Q: What does PBEsol give for VTa₂P₃ [P6̄]?
A: The density is 8.406 g/cm³, the mean distance to the nearest neighbour is 2.403 Å, the lattice constant a is 6.087 Å, the lattice constant c is 3.114 Å and the mean distance from the P site to its 5 nearest neighbours is 2.428 Å.

Q: What does HSE06@PBE give for a sheet of GeBrI (isotropic in-plane strain of +0.5%) (remark: doubtful)?
A: The electron affinity is 3.71 eV.

Q: What does PBE give for WHfN₂ [P6̄] (-1.5% biaxial strain parallel to (0001))?
A: The lattice constant a is 5.175 Å, the lattice constant c is 5.901 Å, the density is 14.21 g/cm³, the mean distance to the nearest neighbour is 2.084 Å, the shortest distance from N to its first shell of neighbours is 1.998 Å and the longest distance from N to its first shell of neighbours is 2.209 Å.

Q: What does LDA give for Ni₂PdIrSi₂Ge₂ [Pm] (+1.5% biaxial strain parallel to (001))?
A: The density of states within about 0.2 eV of the Fermi level is 0.307 states/eV per atom.

Measurements on GaAs (phase not stated) find a band gap of 1.43 eV (near room temperature).
Task: estimate the GW (G0W0@LDA) result for wurtzite GaAs [P63mc].
Answer: theoretical band gap 0.95 eV

Task: estimate the PBEsol result for rocksalt titanium nitride (+1.5% strain along [110], no Poisson relaxation).
Answer: lowest optical phonon at the zone centre (negative if imaginary) 508.4 cm⁻¹

Q: What does PBEsol give for Ta₂VCN₂ [P3m1]?
A: The resistivity times mean free path, ρλ (along c) is 110.5 10⁻¹⁶ Ω m².

Measurements on KNbO3 (Amm2) find a highest zone-centre phonon of 600 cm⁻¹ (orthorhombic perovskite, ceramic, 300 K, Raman).
Task: estimate the PBE result for KNbO3 [Amm2] (started as Amm2) (remark: without LO-TO splitting).
Answer: top optical phonon 605 cm⁻¹

Q: What does HSE06 give for a sheet of Bi₄O₃Te₃?
A: The electron affinity is 4.60 eV.

Q: What does PBE+D3(BJ) give for zinc tin nitride [R3m]?
A: The shear modulus (Hill average) is 58.71 GPa, the Young's modulus (Hill average) is 152.8 GPa, the elastic constant C11 is 235.6 GPa, the elastic constant C12 is 98.47 GPa, the elastic constant C13 is 63.48 GPa and the elastic constant C33 is 231.5 GPa.

Task: estimate the PBEsol result for SrMgSe2 [R-3m] (-0.75% biaxial strain in the (0001) plane).
Answer: energy relative to the unstrained cell 0.918 meV/atom and mean in-plane stress, positive in tension -0.759 GPa

Q: What does PBE give for PbSiGe₂ [P3m1]?
A: The density is 5.840 g/cm³, the mean distance to the nearest neighbour is 2.520 Å, the lattice constant a is 4.203 Å, the lattice constant c is 7.073 Å and the mean distance from the Pb site to its 4 nearest neighbours is 2.704 Å.

Q: What does GFN1-xTB (tight binding) give for Ge2SiC [P3m1]?
A: The theoretical band gap is 0.00 eV.

Q: What does r2SCAN give for ZnMg₅O₆ [Cmmm]?
A: The mean electron mass is 0.35 electron masses.

Task: estimate the r2SCAN result for SnVS₄ [P3m1] (-0.75% biaxial strain parallel to (0001)).
Answer: net moment 0.17 μB per atom

Task: estimate the PET-OMat-S+D3(BJ) (machine-learned potential) result for GaIn₃Se₃S [P3m1].
Answer: elastic constant C44 10.81 GPa